- Co-Pd compound Co₅Pd (R32), -2% strain applied along the [1-100] axis: BLYP net spin moment 1.43 Bohr magnetons per atom
- SrFeO₂ (strontium iron oxide) (P4/mmm), spin polarisation off: DFT (LDA) atomic volume 12.1 Å³/atom; vs observed: SrFeO2 (P4/mmm): volume 13.84 Å³/atom (diffraction)
- rubidium hexafluoroarsenate(V) (R-3): DFT-PBE lowest Γ-point phonon frequency excluding acoustic modes (imaginary reported as negative) 41.36 1/cm, average high-frequency dielectric constant 1.870, long-wavelength refractive index n∞ averaged over polarisation directions 1.367, signed birefringence (nε − nω) 0.000
- defect chalcopyrite zinc gallium sulfide: HSE06@PBE calculated lowest direct bandgap 3.546 eV